First-principles data

| Formula | Symmetry | System | Theory | Remark | Result | observed |
|---|---|---|---|---|---|---|
| cubic Nb<sub>2</sub>Ru<sub>6</sub>B | Fm-3m, cubic | - | PBEsol | - | energy of formation -0.29 eV per atom | - |
| hexagonal AlCd | P-6m2, hexagonal | superlattice, 1/1 stacking | PBEsol | - | volume 19.3 Å³ per atom | - |
| half-Heusler TiFeTe | - | - | PBEsol | - | Poisson's ratio (Hill average) 0.288; longitudinal speed of sound in a polycrystal 5.899 km/s; transverse speed of sound in a polycrystal 3.218 km/s; elastic Debye temperature 420.0 K | - |
| anticotunnite Li<sub>2</sub>O | - | +2.4% biaxial strain parallel to (001) | AM05 | - | computed smallest direct gap 5.539 eV | - |
| rhombohedral Y<sub>6</sub>WO<sub>12</sub> | R-3, rhombohedral | -1.5% biaxial strain parallel to (11-20) | HSE06 | - | computed smallest direct gap 4.573 eV | - |
| tetragonal MgScNO | P4/mmm, tetragonal | pressure: 2.5 GPa | HSEsol | - | volume 10.2 Å³ per atom | - |
| monoclinic ZrTe<sub>2</sub>S | P2<sub>1</sub>/m, monoclinic | - | r2SCAN+D3(BJ)-ATM | - | volume 26.9 Å³ per atom | - |
| tetragonal ZrNbAl | I4/mmm, tetragonal | - | AM05 | - | density of states within about 0.4 eV of the Fermi level 0.840 states/eV per atom | - |
| hexagonal ThTlInF<sub>6</sub> | P-6, hexagonal | biaxially strained by +3% in the (0001) plane, cell otherwise fixed | HSE06 | without LO-TO splitting | top optical phonon 431 cm⁻¹ | - |
| LaAgSSe | R-3m | - | HSE06 | - | energy of formation -1.56 eV per atom | - |
| monoclinic Cd<sub>4</sub>Hg<sub>2</sub>S<sub>3</sub>Se<sub>3</sub> | Cm, monoclinic | - | PET-OMAD-S (machine-learned potential) | - | energy of formation -0.45 eV per atom | - |
| cubic Cr<sub>4</sub>NiGaS<sub>8</sub> | F-43m, cubic | - | PBEsol | - | energy of formation -0.71 eV per atom | - |
| orthorhombic ordered Ga<sub>0.5</sub>Al<sub>0.5</sub>As | Pmm2, orthorhombic | lattice parameters set to GaAlP<sub>2</sub> values | HSE06 | - | computed band gap 1.82 eV | - |
| orthorhombic NbWB | Cmcm, orthorhombic | - | PBEsol | - | resistivity at 300 K 12.8 μΩ cm | - |
| orthorhombic ordered Sc<sub>1.5</sub>In<sub>0.5</sub>YN<sub>3</sub> | Pmmm, orthorhombic | - | PET-MAD-S 1.6 (machine-learned potential) | - | lowest optical phonon at the zone centre (negative if imaginary) 109.3 cm⁻¹ | - |
| tetragonal NaBHfO<sub>4</sub> | I-4, tetragonal | - | HSE06 | - | mean electron mass 0.58 electron masses | - |
| tetragonal CsNaCdS<sub>2</sub> | I-4m2, tetragonal | - | PBEsol | - | energy of formation -0.97 eV per atom | - |
| monoclinic Ag<sub>2</sub>PtCuAl<sub>2</sub> | C2, monoclinic | - | HSE06 | - | lowest optical phonon at the zone centre (negative if imaginary) 26.56 cm⁻¹ | - |
| In2GaAlP4 | Pm | -3% uniaxial strain along [010], other dimensions held | PET-OMAD-S (machine-learned potential) | - | lowest optical phonon at the zone centre (negative if imaginary) 44.41 cm⁻¹ | - |
| monoclinic MgGa<sub>2</sub>Se<sub>2</sub>Te<sub>2</sub> | C2, monoclinic | -1% biaxial strain parallel to (100) | BEEF-vdW | - | energy relative to the unstrained cell 0.968 meV/atom; mean in-plane stress, positive in tension -0.472 GPa | - |
| trigonal Sr<sub>2</sub>CoZnO<sub>2</sub>Se<sub>2</sub> | P3m1, trigonal | - | r2SCAN+rVV10 | not the ground state | hole mass (harmonic mean over directions) 0.503 m_e; largest spin moment on one atom 2.330 μB | - |
| orthorhombic Sc<sub>2</sub>AsSe | Pmmn, orthorhombic | - | PBEsol | - | elastic Debye temperature 406.0 K | - |
| monoclinic Sb<sub>3</sub>AsO<sub>2</sub>S<sub>4</sub> | Cm, monoclinic | - | LDA | doubtful: it includes the strain energy of another functional's geometry | energy of mixing from As2OS2 and Sb2OS2 in the Cmc21 structure 23.08 meV/atom | - |
| ScCo2Hf | Fm-3m | - | HSE03 | without LO-TO splitting | top optical phonon 255 cm⁻¹ | - |
| tetragonal AgAlTe<sub>2</sub> | I-42d, tetragonal | - | r2SCAN | - | computed smallest direct gap 1.691 eV | band gap 2.35 eV |
| monoclinic Cs<sub>3</sub>Rb<sub>3</sub>H<sub>3</sub>BrCl<sub>2</sub> | Cm, monoclinic | - | PBEsol | - | mean electronic relative permittivity 2.749; long-wavelength refractive index (mean over directions) 1.658 | - |
| trigonal ordered In<sub>0.375</sub>Ga<sub>0.625</sub>As | P3m1, trigonal | lattice parameters set to In<sub>3</sub>Ga<sub>5</sub>Sb<sub>8</sub> values | LDA | - | computed band gap 0.00 eV | - |
| tetragonal V<sub>2</sub>Co<sub>3</sub> | I4/mmm, tetragonal | - | PBEsol+SOC | doubtful | net moment 0.38 μB per atom | - |
| cubic Rh<sub>4</sub>Sn<sub>3</sub>Pb<sub>5</sub> | P-43m, cubic | - | HSE06 | - | bulk modulus 95 GPa | - |
| tetragonal MgYScPd<sub>2</sub> | I-4m2, tetragonal | - | HSE06 | without LO-TO splitting | top optical phonon 327 cm⁻¹ | - |
| C11b Ti<sub>2</sub>Pd | - | -4.5% biaxial strain parallel to (100) | PET-OMat-S (machine-learned potential) | - | lowest optical phonon at the zone centre (negative if imaginary) 156.7 cm⁻¹ | - |
| scheelite-type BaMoO4 | I41/a | - | PET-OMAD-S (machine-learned potential) | - | elastic constant C44 26.56 GPa; Poisson's ratio (Hill average) 0.322; longitudinal speed of sound in a polycrystal 4.290 km/s; transverse speed of sound in a polycrystal 2.196 km/s; elastic Debye temperature 288.0 K | Debye temperature 295 K (calorimetric, relaxation calorimetry at very low temperatures) |